First-principles data

Ge₃Si₃N₈ [Pm] by DFT-PBE → a-axis lattice constant 7.866 Å, cell length b 3.014 Å, lattice parameter c 7.895 Å
MoSi2-type ZnTi₂ [I4/mmm] by DFT-PBEsol → a-axis lattice constant 2.963 Å, lattice parameter c 10.70 Å; vs measured: a = 3.04, c = 10.7 Å (MoSi2 type)
TaNb3V2N6 [P3m1] by DFT-r2SCAN → a-axis lattice constant 2.891 Å, lattice parameter c 16.80 Å
Ag₂Li [P-3m1] by DFT-PBE → a-axis lattice constant 2.926 Å, lattice parameter c 6.856 Å, ρ 7.274 g/cm^3, average nearest-neighbor distance 2.774 Å, shortest interatomic distance 2.774 Å
In₂BSb₃ [Imm2] by DFT-PBEsol → a-axis lattice constant 4.224 Å, cell length b 12.85 Å, lattice parameter c 6.211 Å, ρ 5.965 g/cm^3, average nearest-neighbor distance 2.469 Å, shortest interatomic distance 2.273 Å
InAlPSb [P3m1] by DFT-PBE → a-axis lattice constant 4.254 Å, lattice parameter c 7.136 Å
Nb₂Ta₂HfC₅ [Cm] by DFT-PBEsol → a-axis lattice constant 9.999 Å, cell length b 4.476 Å, lattice parameter c 7.070 Å, ρ 11.67 g/cm^3, average nearest-neighbor distance 2.221 Å, angle β between the conventional lattice vectors a and c 135.0 degrees
CrLiF₄ [P2/m] by DFT-PBEsol → a-axis lattice constant 4.656 Å, cell length b 2.972 Å, lattice parameter c 4.668 Å, ρ 3.479 g/cm^3, average nearest-neighbor distance 1.910 Å, mean nearest-neighbour (NN) distance of lithium for a coordination number of 6 2.042 Å
AlInAsSb [P3m1], substitutional zinc on the aluminum site (site 3 of 3), 1 in 9 by DFT-r2SCAN → a-axis lattice constant 4.301 Å, lattice parameter c 21.48 Å, average of the 4 shortest interatomic distances from the doping site 2.583 Å, change in cell volume per atom -0.736 %
MnTiSr₂O₆ [Fm-3m] by DFT (LDA) (remark: not the ground state) → a-axis lattice constant 7.591 Å
CdB₄Sn [Pmmm] by DFT-r2SCAN → a-axis lattice constant 3.153 Å, cell length b 4.076 Å, lattice parameter c 5.453 Å
BiInAuCo [Pmn2₁] by DFT-PBEsol → a-axis lattice constant 3.370 Å, cell length b 7.043 Å, lattice parameter c 6.709 Å, ρ 12.09 g/cm^3, average nearest-neighbor distance 2.638 Å, shortest interatomic distance 2.589 Å
Si₆CGe₅ [P3m1], substitutional arsenic on the germanium site (site 1 of 5), 1 in 15 by DFT-PBE → a-axis lattice constant 3.840 Å, lattice parameter c 18.78 Å, average of the 4 shortest interatomic distances from the doping site 2.425 Å, change in cell volume per atom 0.049 %
ZnMgO₂ [C2/m], substitutional gallium on the zinc site (site 2 of 2), 1 in 9 by DFT-PBEsol → a-axis lattice constant 10.01 Å, cell length b 3.014 Å, lattice parameter c 8.523 Å, average of the 6 shortest interatomic distances from the doping site 2.057 Å, change in cell volume per atom 1.402 %
RhLaSi₃ [I4mm] by DFT-r2SCAN → a-axis lattice constant 4.272 Å, lattice parameter c 9.863 Å, ρ 6.016 g/cm^3, average nearest-neighbor distance 2.538 Å, shortest interatomic distance 2.384 Å; vs measured: a = 4.269, c = 9.836 Å (BaNiSn3-type tetragonal, 300 K, powder X-ray diffraction)
SnSi2Ge3 [P3m1] by DFT-PBEsol → a-axis lattice constant 4.049 Å, lattice parameter c 9.956 Å